First-principles data

Crystal	Symmetry	System	expt.	Theory	Calculated band gap [eV]
Ti$_{6}$CuGa$_{2}$	P-62m, No. 189	(10-10) surface, 12.6 Å film	-	r2SCAN meta-GGA	0.00
NbO$_{2}$F	Imma, No. 74	-	NbO2F (alloy, Pm-3m): band gap 3.2 eV	HSE06 hybrid DFT	3.41
ordered W$_{0.75}$Mo$_{0.25}$STe	Cm, No. 8	-	-	HSE06 hybrid DFT	1.44
In3Ga2As4Sb	Cm	(010) surface, 8.5 Å film	-	DFT-LDA	0.97
ZrNbRuC	P-6m2, No. 187	(11-20) surface, 6.2 Å film	-	HSE12s	0.00
SrCu$_{4}$Sn$_{2}$	I4/mcm, No. 140	(101) surface, 5.6 Å film	-	HSE06 hybrid DFT	0.00
AlB2-type GdB$_{2}$	-	(11-20) surface, 8.2 Å film	-	DFT (PBEsol)	0.00
AsTe$_{2}$	P-3m1, No. 164	(11-20) surface, 14.5 Å film	-	HSE06 hybrid DFT	0.00
La3YCo2In2	Cm	-	-	DFT (PBEsol)	0.00
DyPd2Sn	Fm-3m	-	-	HSE06 hybrid DFT	0.00
MgCdZnTe$_{3}$	-	(010)-oriented film, about 9 Å thick (on the ordered crystal's own axes), with Se for the outermost Te	-	DFT (PBEsol)	1.58
Ti$_{3}$CuZn$_{2}$	P4/mmm, No. 123	(110) surface, 5.9 Å film	-	HSE06 hybrid DFT	0.00